First-principles data

Task: estimate the r2SCAN result for YCuNiP2 (space group I-4m2, tetragonal) (in the unit cell of CaCuNiP2).
Answer: theoretical band gap 0.00 eV

Q: What does GW (G0W0@r2SCAN) give for LaScIn2O6 (space group R-3, rhombohedral) (in the unit cell of LaAlIn2O6)?
A: The theoretical band gap is 4.88 eV.

Task: estimate the HSE06 result for AgHg2BS4 (space group I-4, tetragonal) (in the unit cell of AgHg2BSe4).
Answer: theoretical band gap 0.82 eV

Q: What does BEEF-vdW give for FrAg3S2 (space group C2/m, monoclinic)?
A: The theoretical band gap is 2.23 eV.

Q: What does WC give for TiIrGe (space group P-6m2, hexagonal)?
A: The theoretical band gap is 0.00 eV.
In the lab, TiIrGe (Pnma) shows a band gap of 0 eV (a metal, no gap).

Task: estimate the HSE06 result for ordered Ga0.5Al0.25In0.25As0.75Sb0.25 (space group Cm, monoclinic) (+2% biaxial strain parallel to (100)).
Answer: theoretical band gap 0.68 eV

Task: estimate the HSE06+D3(BJ) result for ZrSn2Se6 (space group C2/m, monoclinic) (in the unit cell of ZrSn2S6) (remark: doubtful).
Answer: theoretical band gap 0.20 eV

Q: What does vdW-DF3-opt2 give for nickel monosilicide (space group Pmmn, orthorhombic) (+1.12% shear deformation between [001] and [010])?
A: The theoretical band gap is 0.00 eV.
Measurements on unstrained NiSi (Pnma) find a band gap of 0 eV (metallic, no gap).

Q: What does HSE06 give for ReRh2 (space group Cmcm, orthorhombic)?
A: The theoretical band gap is 0.00 eV.

Q: What does HSEsol+SOC give for TiMo2Al2 (space group P4/mbm, tetragonal)?
A: The theoretical band gap is 0.00 eV.

Task: estimate the HISS result for ordered Au2Sn0.5Si0.5S3 (space group Cm, monoclinic) (remark: doubtful: it relaxed to a cell whose proportions differ from the given one's by over 8%).
Answer: theoretical band gap 2.80 eV

Q: What does HSE06 give for KBaBi (space group F-43m, cubic) (in the unit cell of KBaSb)?
A: The theoretical band gap is 1.32 eV.

Task: estimate the HSE06 result for InB3As4 (space group P-4m2).
Answer: theoretical band gap 0.68 eV

Task: estimate the SCAN0 result for MgZn2Se2Te (space group Imm2).
Answer: theoretical band gap 3.13 eV

Task: estimate the HSE06 result for NaAsSe2 (space group R-3m).
Answer: theoretical band gap 1.26 eV
Experiment gives NaAsSe2 (gamma, monoclinic Pc) a band gap of 1.87 eV (powder, 300 K, diffuse reflectance).

Task: estimate the PBEsol result for ordered Sn0.5Si0.5C3 (space group P3m1, trigonal).
Answer: theoretical band gap 0.00 eV

Q: What does HISS give for CdPbTe2 (space group R3m, rhombohedral)?
A: The theoretical band gap is 1.26 eV.

Task: estimate the r2SCAN0 result for Ca2AsI (space group R3m, rhombohedral).
Answer: theoretical band gap 3.23 eV

Q: What does HSEsol give for ordered Ga0.2Al0.8P0.2Sb0.8 (space group R3m, rhombohedral)?
A: The theoretical band gap is 0.75 eV.

Q: What does DD-r2SCANH give for GaAl2P3 (space group I-4m2) (-2% biaxial strain in the (001) plane)?
A: The theoretical band gap is 2.25 eV.

Q: What does HSE06 give for ordered Si0.5Ge0.5 (space group P21, monoclinic)?
A: The theoretical band gap is 1.44 eV.
In the lab, Si0.5Ge0.5 (alloy, amorphous) shows an optical gap of 1.43 eV (film, hydrogenated a-Si,Ge:H, about 50 at.% Ge, magnetron sputtered, Tauc plot).

Q: What does M06-2X give for NaAg2ScCl6 (space group R-3, rhombohedral)?
A: The theoretical band gap is 7.67 eV.

Q: What does r2SCAN give for ordered Cd0.8Hg0.2Te (space group R3m, rhombohedral) (+3% shear deformation between [11-20] and [0001])?
A: The theoretical band gap is 0.57 eV.
In the lab, unstrained Cd0.8Hg0.2Te (alloy, F-43m) shows a band gap of 1.05 eV (300 K, optical transmission).

Q: What does LDA give for ordered Sr0.75Ca0.25S (space group Cmmm, orthorhombic)?
A: The theoretical band gap is 2.06 eV.